Calculated properties

RuRhPtNi (Pmmm)
functional: vdW-DF-cx
formation energy: 0.08 eV per atom

PbGeF$_{8}$ (C2/m)
functional: LDA
formation energy: -2.23 eV per atom

Hf$_{5}$C$_{5}$O$_{2}$ (C2/m)
functional: SevenNet-0 (machine-learned potential)
formation energy: -1.31 eV per atom

CaCo$_{2}$HfO$_{6}$ (R32)
functional: PBEsol
formation energy: -2.14 eV per atom

MgSiSb$_{2}$ (Pna2$_{1}$)
functional: PBE
formation energy: -0.04 eV per atom

WCu (P4/nmm)
functional: PET-OMat-S (machine-learned potential)
formation energy: 0.33 eV per atom

Zr$_{2}$Cu (I4/mcm)
functional: PBEsol
formation energy: -0.14 eV per atom
experiment: Zr2Cu (I4/mmm): formation enthalpy = -32.85 kJ/mol (high-temperature calorimetry)

V$_{2}$CN (P4/mmm)
functional: PBE
formation energy: -0.75 eV per atom

Bi2Sb2SeTe5 (Cm)
functional: PBE+D3(BJ)
formation energy: -0.15 eV per atom

WMoS$_{3}$Te (P2$_{1}$/m)
functional: rVV10
formation energy: -0.70 eV per atom

Sc$_{2}$GeSb$_{2}$Te$_{7}$ (P$\bar{3}$m1)
functional: rev-vdW-DF2
formation energy: -0.55 eV per atom

Ag$_{2}$PdSn (Pmm2)
functional: PBE
formation energy: -0.17 eV per atom

GeHf$_{2}$N$_{4}$ (Pm)
functional: PBE
remark: doubtful: it includes the strain energy of another functional's geometry
formation energy: -0.88 eV per atom

TiMoS3Se (P3m1)
functional: PBE
remark: doubtful: it includes the strain energy of another functional's geometry
formation energy: -0.93 eV per atom

3R-niobium disulfide
functional: PBE
remark: doubtful: it includes the strain energy of another functional's geometry
formation energy: -0.99 eV per atom
experiment: NbS2 (phase not stated): formation enthalpy = -356 kJ/mol, or -1.23 eV/atom (298.15 K)

lutetium tantalate (P2/c)
functional: PBE
formation energy: -3.29 eV per atom